Simulation summary

PtRhWV (Pmmm, #47) by DFT-LDA → formation enthalpy -0.38 eV atom⁻¹
Ir2LaBaGe2 (P4mm, #99) by DFT-LDA (remark: doubtful: it includes the strain energy of another functional's geometry) → formation enthalpy -0.65 eV atom⁻¹
Sn3TiC4 (P3m1, #156) by GGA-PBEsol → formation enthalpy 0.57 eV atom⁻¹
AlNiTa (P-6m2, #187) by DFT-LDA → formation enthalpy -0.31 eV atom⁻¹
LiNaKAs (R3m, #160) by GGA-PBEsol → formation enthalpy -0.44 eV atom⁻¹
CaN6 (P21/m) by SCAN+rVV10 → formation enthalpy -0.27 eV atom⁻¹ [observed: CaN6 (Fddd): formation enthalpy = 46.15 kJ/mol (thermochemical measurement)]
CdHg2ZnTe3S (Pm) by HSE → formation enthalpy -0.41 eV atom⁻¹
RuTiWTa (F-43m, #216) by GGA-PBEsol → formation enthalpy -0.13 eV atom⁻¹
Bi2ZnSrCs2 (P-4m2, #115) by GGA-PBEsol → formation enthalpy -0.47 eV atom⁻¹
NbTaGa2Ba2O10 (P-1, #2) by r²SCAN+D3(BJ) (remark: doubtful: it includes the strain energy of another functional's geometry) → formation enthalpy -2.89 eV atom⁻¹
CoHf2 (I4/mcm, #140) by GGA-PBEsol → formation enthalpy -0.31 eV atom⁻¹
AlIn4As3Sb2 (Cm, #8) by r²SCAN → formation enthalpy -0.34 eV atom⁻¹